Calculated properties

Within HSE, Cu$_2$CdSiS$_4$ in Pc is found to have a density of 4.200 g/cm³, a mean distance to the nearest neighbour of 2.234 Å, a lattice constant a of 6.285 Å, a lattice constant b of 6.605 Å, a lattice constant c of 9.803 Å and a β of the conventional cell of 129.7 °. As measured, Cu2CdSiS4 (orthorhombic, Pmn21) has a density of 4.27 g/cm³ (X-ray density).
Within PET-MAD-S 1.6 (machine-learned potential), B3PAsSb in P3m1 (at 4 GPa) is found to have a lowest optical phonon at the zone centre (negative if imaginary) of 100.4 cm⁻¹, a mean lattice thermal conductivity at 300 K of 216.7 W/(m K), a lattice thermal conductivity across the c axis at 300 K of 268.9 W/(m K), a lattice thermal conductivity along the c axis at 300 K of 112.3 W/(m K) and a mean lattice thermal conductivity at 300 K with a single isotope of each element of 252.2 W/(m K).
Within PET-MAD-S 1.6 (machine-learned potential), Mg2RhAlIn2 in C2/m is found to have a formation energy of -0.3 eV per atom.
Within MACE-MPA-0 (machine-learned potential), Sc3SbBi2 in P-3m1 is found to have a lowest optical phonon at the zone centre (negative if imaginary) of 69.82 cm⁻¹.
Zr$_3$NbN$_4$ in Pm-3m (in the unit cell of Ti$_3$NbN$_4$) was studied in vdW-DF-cx, where its calculated band gap equals 0.0 eV.
Within optB88-vdW, zincite (zinc(II) oxide) (uniaxial strain ∥ [1-100]: -1%) (remark: without LO-TO splitting) is found to have a highest zone-center phonon of 553 cm⁻¹. Measurements on unstrained ZnO (P63mc) find a highest zone-centre phonon of 551.7 cm⁻¹ (single crystal, 10 K, inelastic neutron scattering).
Within PET-MAD-S 1.6 (machine-learned potential), Cs$_4$Li$_4$PoTe$_3$ in I4mm is found to have a formation energy of -1.2 eV per atom.
BaMg$_3$SnN$_4$ in Cm was studied in GGA-PBEsol, where its elastic Debye temperature equals 474.3 K.
Within PET-OMat-S (machine-learned potential), HfMoGa in I4mm is found to have a shear modulus (Hill average) of 69.84 GPa, a Young's modulus (Hill average) of 182.0 GPa, an elastic constant C11 of 225.7 GPa, an elastic constant C12 of 140.8 GPa, an elastic constant C13 of 103.5 GPa and an elastic constant C33 of 238.4 GPa.
SrCa2S3 in P-3m1 was studied in r²SCAN, where its formation energy equals -2.5 eV per atom.
Within HSE12s, BaTa$_2$S$_6$ in P-31m (remark: without LO-TO splitting) is found to have a highest zone-center phonon of 408 cm⁻¹.
Within WC, Sn$_8$PbGe in P4/m is found to have a formation energy of 0.0 eV per atom.